Simulation summary

At the DFT-PBEsol level, Zr2N2Se (P63/mmc) (+0.5% biaxial strain in the (0001) plane) (remark: without LO-TO splitting) shows a highest phonon wavenumber at q = 0 (without LO–TO splitting) of 632 cm-1. At the DFT-PBEsol level, perovskite potassium trifluorozincate shows a longitudinal wave speed cL in a polycrystal of 5.673 km/s, a polycrystalline transverse sound velocity of 3.011 km/s and a θD^el of 423.1 K. In experiments on it, the longitudinal speed of sound is 5.733 km/s (perovskite, 295 K, Hill average of measured single-crystal constants, ultrasonic pulse), the transverse speed of sound is 3.121 km/s (perovskite, 295 K, Hill average of measured single-crystal constants, ultrasonic pulse) and the Debye temperature is 437.3 K (perovskite, 295 K, from elastic constants, Hill average of measured single-crystal constants, ultrasonic pulse). At the hybrid DFT (HSE06) level, Nb2TaMo3 (Cmm2) shows a near-Fermi-level density of states (DOS, window half-width ≈ 0.2 eV) of 0.630 states/eV per atom. At the DFT-PBEsol level, CdZn3S3Te (P3m1) (-1.5% uniaxial strain along [1-100]) shows an energy relative to the unstrained structure of 1.117 meV atom⁻¹ and a uniaxial stress σ (positive in tension) of -1.038 GPa. At the HISS level, BeZnSi2Sb3P (No. 1) shows a calculated band gap Eg of 1.41 eV. At the PET-MAD-S 1.6 (machine-learned potential) level, In2GaAsSb2 (P-4m2) (at 4 GPa) (remark: without LO-TO splitting) shows a highest phonon wavenumber at q = 0 (without LO–TO splitting) of 239 cm-1. At the hybrid DFT (HSE06) level, In3GaP3As (Cm) (-1.2% biaxial strain in the (001) plane) (remark: without LO-TO splitting) shows a highest phonon wavenumber at q = 0 (without LO–TO splitting) of 363 cm-1. According to DFT-PBEsol, CaRuCdH6 (No. 8) has an effective mass of electrons of 0.71 m0. According to DFT-PBEsol, TaRu3Co2 (P-6m2) has a near-Fermi-level density of states (DOS, window half-width ≈ 0.2 eV) of 1.134 states/eV per atom, a near-EF spin polarization of 10.77 %, a GH of 90.31 GPa, a Hill-averaged Young's modulus of 244.1 GPa, an elastic modulus C11 of 405.2 GPa and an elastic modulus C12 of 228.0 GPa. According to DFT (r2SCAN), RbK2ReO4 (No. 82) has a low-frequency dielectric constant of 7.4. According to hybrid DFT (HSE06), YPd2Sn (Fm-3m) has a calculated band gap Eg of 0.00 eV. In experiments on it, the band gap is 0 eV (a metal, no gap). According to DFT (r2SCAN), Ag2SnF6 (No. 162) (in the Na2SnF6 lattice) has a min. optical phonon freq. at Γ (imag. as negative) of -76.39 cm-1, a mean electronic dielectric constant ε∞ of 2.832 and a static refractive index n(0) averaged over directions of 1.683. According to DFT-PBEsol, CdMg2SeTe2 (C222) has an effective mass of electrons of 0.11 m0. According to DFT (r2SCAN), CrNiSe2 (No. 162) (remark: not the ground state; doubtful) has an average volume per atom of 17.4 A^3/atom. According to DFT (r2SCAN), YCo3B2 (No. 191) (pressurized to 20 GPa) (remark: without LO-TO splitting) has a highest phonon wavenumber at q = 0 (without LO–TO splitting) of 696 cm-1. According to LDA (VWN), BaSr2CaSe4 (No. 65) has a calculated band gap Eg of 1.88 eV.